Within GFN1-xTB (tight binding), monoclinic NiPtCo2Si4 [Pm] (remark: doubtful: it relaxed to a cell whose proportions differ from the given one's by over 8%) is found to have a volume of 14 Å^3/atom.

Within PBE, tetragonal Cu2La2SrO6 [I4/mmm] is found to have a volume of 14 Å^3/atom.

Within rev-vdW-DF2, monoclinic ordered Ge0.25Sn0.75Se [Cm] (at p = 2 GPa) is found to have a volume of 25 Å^3/atom.

As measured, unstrained TiSe2 (P-3m1) has a volume of 21.80 Å³/atom (diffraction). Within rev-vdW-DF2, 1T-TiSe2 [P-3m1] (-2% biaxial strain in the (0001) plane) is found to have a volume of 21 Å^3/atom.

Within r²SCAN, CuPt-ordered Ga0.5Al0.5As [R3m] (-1.5% [0001] uniaxial strain) is found to have a volume of 23 Å^3/atom.

Within PBE, TmDy2Mn2Si3 [Cmcm] is found to have a volume of 19 Å^3/atom.

Within SevenNet-0 (machine-learned potential), monoclinic NiPdGeSi [Pm] is found to have a volume of 14 Å^3/atom.

In experiments on BP (F-43m), the volume is 11.68 Å³/atom (diffraction). Within PBE+SOC, zinc-blende BP is found to have a volume of 12 Å^3/atom.

Ta3NbGe4 [Pmmm] was studied in PBE, where its volume equals 18 Å^3/atom.

Within PBE+D3(BJ), hexagonal AlB5P6 [P-62m] is found to have a volume of 16 Å^3/atom.

Experimentally, unstrained NbN (P63/mmc) has a volume of 10.55 Å³/atom (diffraction). δ′-NbN (biaxially strained by -0.8% in the (0001) plane) was studied in PBEsol, where its volume equals 10 Å^3/atom.

Within LDA, monoclinic Ga2In4P3As3 [Cm] (biaxially strained by +3% in the (001) plane) is found to have a volume of 25 Å^3/atom.